DFT results

At the DFT-PBEsol level, trigonal Te (space group P3121) shows a lattice constant a of 4.299 Å, a lattice constant c of 5.943 Å, a density of 6.683 g/cm³ and a mean distance to the nearest neighbour of 2.930 Å. As measured, Te (P3121) has a = 4.457, c = 5.929 Å (hexagonal (A8), 293 K) and a density of 6.24 g/cm³ (hexagonal-rhombohedral, 293 K). At the DFT-PBEsol level, orthorhombic MnPd2 (space group Pnma, orthorhombic) (uniaxially strained by +1.5% along [001]) shows a lattice constant a of 5.402 Å, a lattice constant b of 3.889 Å, a lattice constant c of 8.160 Å, a density of 10.37 g/cm³, a mean distance to the nearest neighbour of 2.657 Å and a shortest distance from Pd to its first shell of neighbours of 2.648 Å. According to DFT-PBEsol, rhombohedral TaZrSi2 (space group R-3m, rhombohedral) (under biaxial strain of -1% in the (0001) plane) has a lattice constant a of 3.654 Å, a lattice constant c of 18.31 Å, a density of 7.727 g/cm³, a mean distance to the nearest neighbour of 2.581 Å, a shortest distance from Zr to its first shell of neighbours of 2.650 Å and a longest distance from Zr to its first shell of neighbours of 2.650 Å. At the DFT-PBE level, cubic Tm3Ni2Zn (space group Fd-3m, cubic) shows a lattice constant a of 12.26 Å. According to DFT-PBEsol, monoclinic Co3Ni3Sn4TeS3 (space group Cm, monoclinic) has a lattice constant a of 9.508 Å, a lattice constant b of 5.363 Å, a lattice constant c of 9.307 Å, a density of 7.799 g/cm³, a mean distance to the nearest neighbour of 2.315 Å and a β of the conventional cell of 109.4 °. According to DFT-r2SCAN, tetragonal Nb2RuCu (space group P4/mmm, tetragonal) (uniaxially strained by -1% along [001]) has a lattice constant a of 3.020 Å, a lattice constant c of 6.762 Å, a density of 9.435 g/cm³, a mean distance to the nearest neighbour of 2.722 Å, a shortest distance from Cu to its first shell of neighbours of 2.728 Å and a longest distance from Cu to its first shell of neighbours of 3.020 Å. At the DFT-PBE level, orthorhombic TaNi3 (space group Pmmn, orthorhombic) (uniaxially strained by -2.4% along [010]) shows a lattice constant a of 4.271 Å, a lattice constant b of 4.992 Å, a lattice constant c of 4.590 Å, a density of 12.12 g/cm³, a mean distance to the nearest neighbour of 2.498 Å and a shortest distance from Ni to its first shell of neighbours of 2.495 Å. Experimentally, TaNi3 (Pmmn) has a = 4.25, b = 5.114, c = 4.542 Å (diffraction, on the paper's own axes). According to DFT-PBE, monoclinic HfTi3Ge2Si6 (space group P2, monoclinic) has a lattice constant a of 4.931 Å, a lattice constant b of 8.468 Å, a lattice constant c of 5.024 Å, a density of 5.774 g/cm³, a mean distance to the nearest neighbour of 2.598 Å and a β of the conventional cell of 119.3 °. At the DFT-PBE level, rhombohedral Al3Ni2 (space group R-3m, rhombohedral) (uniaxially strained by -1% along [0001]) shows a lattice constant a of 2.784 Å, a lattice constant c of 30.64 Å, a density of 4.806 g/cm³, a mean distance to the nearest neighbour of 2.494 Å, a shortest distance from Al to its first shell of neighbours of 2.422 Å and a longest distance from Al to its first shell of neighbours of 2.822 Å. In experiments on unstrained Al3Ni2 (P-3m1), the density is 4.9 g/cm³. At the DFT-r2SCAN level, a sheet of Hf3Zr2S10 (+1% uniaxial strain along a shortest lattice vector) shows a lattice constant a of 3.696 Å, a lattice constant b of 31.63 Å, a mean distance to the nearest neighbour of 2.547 Å, a height between the outermost atoms of 2.879 Å, a shortest distance from Hf to its first shell of neighbours of 2.536 Å and a longest distance from Hf to its first shell of neighbours of 2.552 Å. At the DFT-PBE level, orthorhombic W2CrB2 (space group Pnnm, orthorhombic) shows a lattice constant a of 7.263 Å, a lattice constant b of 9.495 Å and a lattice constant c of 3.114 Å. At the PBE+D3(BJ) level, monoclinic VPtS4 (space group P2/m, monoclinic) (at 0.5 gigapascals) shows a lattice constant a of 5.081 Å, a lattice constant b of 3.399 Å, a lattice constant c of 5.969 Å, a density of 6.029 g/cm³, a mean distance to the nearest neighbour of 2.370 Å and a shortest distance from Pt to its first shell of neighbours of 2.380 Å. At the DFT-PBEsol level, tetragonal HfZrCN (space group P4/mmm, tetragonal) (at 1.5 gigapascals) shows a lattice constant a of 3.238 Å, a lattice constant c of 4.569 Å, a density of 10.25 g/cm³, a mean distance to the nearest neighbour of 2.285 Å, a shortest distance from Hf to its first shell of neighbours of 2.285 Å and a longest distance from Hf to its first shell of neighbours of 2.290 Å. According to DFT-PBEsol, orthorhombic NbTi3C4 (space group Pmmm, orthorhombic) (under biaxial strain of -2.4% in the (001) plane) has a lattice constant a of 2.998 Å, a lattice constant b of 4.232 Å, a lattice constant c of 6.218 Å, a density of 5.990 g/cm³, a mean distance to the nearest neighbour of 2.116 Å and a shortest distance from Ti to its first shell of neighbours of 2.116 Å. At the DFT-PBEsol level, trigonal Nb3CS2 (space group P-3m1, trigonal) (at 6 gigapascals) shows a lattice constant a of 3.103 Å, a lattice constant c of 19.57 Å, a density of 7.221 g/cm³, a mean distance to the nearest neighbour of 2.362 Å, a shortest distance from C to its first shell of neighbours of 2.150 Å and a longest distance from C to its first shell of neighbours of 2.213 Å. According to DFT-PBE, smithsonite (ZnCO3) (space group R-3c, rhombohedral) has a lattice constant a of 4.715 Å, a lattice constant c of 15.28 Å, a density of 4.248 g/cm³, a mean distance to the nearest neighbour of 1.465 Å, a shortest distance from Zn to its first shell of neighbours of 2.145 Å and a longest distance from Zn to its first shell of neighbours of 2.145 Å. Experiment gives ZnCO3 (R-3c) a = 4.652, c = 15.025 Å (calcite type) and a density of 4.398 g/cm³ (rhombohedral).